{"formula": "sapphire (aluminium oxide)", "observed": "band gap 8.8 eV (α (sapphire))", "xc": "G0W0 with the Bethe-Salpeter equation (from r2SCAN)", "calculated optical bandgap at the G0W0/BSE level [eV]": 9.22, "lowest zero-momentum exciton energy E_X (G0W0/BSE) [eV]": 9.22, "S_1 exciton binding energy on the G₀W₀ band structure [eV]": 0.483}
{"formula": "α-CaAlF5", "sg": "C2/c", "xc": "G0W0 with the Bethe-Salpeter equation (from r2SCAN)", "calculated optical bandgap at the G0W0/BSE level [eV]": 10.81, "lowest zero-momentum exciton energy E_X (G0W0/BSE) [eV]": 10.81, "calculated exciton binding energy included in the optical gap [eV]": 1.67}
{"formula": "Li2ZrN2", "sg": "P-3m1", "xc": "G0W0 with the Bethe-Salpeter equation (from r2SCAN)", "remark": "estimated for the indirect exciton, with the direct one at 3.47 eV", "calculated optical bandgap at the G0W0/BSE level [eV]": 2.72}
{"formula": "Hg2BeTe3", "sg": "No. 36", "xc": "G0W0 with the Wannier-Mott model (from r2SCAN)", "remark": "with the binding by the Wannier-Mott model", "calculated optical bandgap at the G0W0/BSE level [eV]": 1.34, "lowest zero-momentum exciton energy E_X (G0W0/BSE) [eV]": 1.34}
{"formula": "Li2TeO4", "sg": "P21/c", "xc": "G0W0 with the Bethe-Salpeter equation (from r2SCAN)", "remark": "estimated for the indirect exciton, with the direct one at 4.57 eV", "calculated optical bandgap at the G0W0/BSE level [eV]": 4.41}
{"formula": "sodium metathioborate", "sg": "No. 167", "xc": "G0W0 with the Bethe-Salpeter equation (from r2SCAN)", "calculated optical bandgap at the G0W0/BSE level [eV]": 3.57, "lowest zero-momentum exciton energy E_X (G0W0/BSE) [eV]": 3.59, "calculated exciton binding energy included in the optical gap [eV]": 0.78}
{"formula": "CaRh2O4", "sg": "No. 62", "xc": "G0W0 with the Bethe-Salpeter equation (from r2SCAN)", "calculated optical bandgap at the G0W0/BSE level [eV]": 1.96, "lowest zero-momentum exciton energy E_X (G0W0/BSE) [eV]": 1.98, "calculated exciton binding energy included in the optical gap [eV]": 0.28}
{"formula": "BaBS3", "sg": "No. 1", "xc": "G0W0 with the Bethe-Salpeter equation (from r2SCAN)", "calculated optical bandgap at the G0W0/BSE level [eV]": 2.76, "lowest zero-momentum exciton energy E_X (G0W0/BSE) [eV]": 2.79, "calculated exciton binding energy included in the optical gap [eV]": 0.42}
{"formula": "CaTi2SnO6", "sg": "No. 31", "xc": "G0W0 with the Bethe-Salpeter equation (from r2SCAN)", "calculated optical bandgap at the G0W0/BSE level [eV]": 2.44, "lowest zero-momentum exciton energy E_X (G0W0/BSE) [eV]": 2.44, "calculated exciton binding energy included in the optical gap [eV]": 0.22}
{"formula": "Sc2GeTe4", "sg": "No. 10", "xc": "G0W0 with the Wannier-Mott model (from r2SCAN)", "remark": "with the binding by the Wannier-Mott model", "calculated optical bandgap at the G0W0/BSE level [eV]": 1.26, "lowest zero-momentum exciton energy E_X (G0W0/BSE) [eV]": 1.26}
{"formula": "MgZn7Se8", "sg": "C2", "xc": "G0W0 with the Wannier-Mott model (from r2SCAN)", "remark": "with the binding by the Wannier-Mott model", "calculated optical bandgap at the G0W0/BSE level [eV]": 2.86}
{"formula": "silver gallium ditelluride", "sg": "No. 122", "observed": "band gap 1.15 eV", "xc": "G0W0 with the Wannier-Mott model (from r2SCAN)", "remark": "with the binding by the Wannier-Mott model", "calculated optical bandgap at the G0W0/BSE level [eV]": 1.22}
{"formula": "Sr2GaTaO6", "sg": "I4/m", "xc": "G0W0 with the Bethe-Salpeter equation (from r2SCAN)", "calculated optical bandgap at the G0W0/BSE level [eV]": 5.43, "lowest zero-momentum exciton energy E_X (G0W0/BSE) [eV]": 5.43, "calculated exciton binding energy included in the optical gap [eV]": 0.94}
{"formula": "strontium tellurate", "sg": "No. 60", "xc": "G0W0 with the Bethe-Salpeter equation (from r2SCAN)", "calculated optical bandgap at the G0W0/BSE level [eV]": 4.52, "lowest zero-momentum exciton energy E_X (G0W0/BSE) [eV]": 4.53, "calculated exciton binding energy included in the optical gap [eV]": 0.93}
{"formula": "Sc2TiO5", "sg": "No. 36", "xc": "G0W0 with the Bethe-Salpeter equation (from r2SCAN)", "calculated optical bandgap at the G0W0/BSE level [eV]": 4.62, "lowest zero-momentum exciton energy E_X (G0W0/BSE) [eV]": 4.66, "calculated exciton binding energy included in the optical gap [eV]": 0.90}
{"formula": "NaTaN2", "sg": "R-3m", "xc": "G0W0 with the Bethe-Salpeter equation (from r2SCAN)", "remark": "estimated for the indirect exciton, with the direct one at 2.75 eV", "calculated optical bandgap at the G0W0/BSE level [eV]": 2.11}
{"formula": "ZnIn2SnO6", "sg": "No. 146", "xc": "G0W0 with the Wannier-Mott model (from r2SCAN)", "remark": "with the binding by the Wannier-Mott model", "calculated optical bandgap at the G0W0/BSE level [eV]": 3.19}
{"formula": "CdAl12O19", "sg": "No. 194", "xc": "G0W0 with the Bethe-Salpeter equation (from r2SCAN)", "calculated optical bandgap at the G0W0/BSE level [eV]": 3.83, "lowest zero-momentum exciton energy E_X (G0W0/BSE) [eV]": 3.83, "S_1 exciton binding energy on the G₀W₀ band structure [eV]": 0.838}
{"formula": "GaAlSb2", "sg": "No. 160", "xc": "G0W0 with the Wannier-Mott model (from r2SCAN)", "remark": "with the binding by the Wannier-Mott model", "calculated optical bandgap at the G0W0/BSE level [eV]": 1.09}
{"formula": "LiNbO3-type zinc tin trioxide", "observed": "band gap 3.4 eV", "xc": "G0W0 with the Wannier-Mott model (from r2SCAN)", "remark": "with the binding by the Wannier-Mott model", "calculated optical bandgap at the G0W0/BSE level [eV]": 3.42, "lowest zero-momentum exciton energy E_X (G0W0/BSE) [eV]": 3.42}
{"formula": "Li2SrSiSe4", "sg": "No. 121", "xc": "G0W0 with the Wannier-Mott model (from r2SCAN)", "remark": "with the binding by the Wannier-Mott model", "calculated optical bandgap at the G0W0/BSE level [eV]": 3.60, "lowest zero-momentum exciton energy E_X (G0W0/BSE) [eV]": 3.60}